PrP (Fm-3m): calculated and measured properties

Volume: experiment: 25.15 Å³/atom (diffraction); 25.78 Å³/atom (diffraction); 25.86 Å³/atom (diffraction) | calculated: MACE-MPA-0 (machine-learned potential) 26.29 Å³/atom; LAK 27 Å³/atom; PBEsol 25.34 Å³/atom; PBE 25.12 Å³/atom; r2SCAN+rVV10 26.24 Å³/atom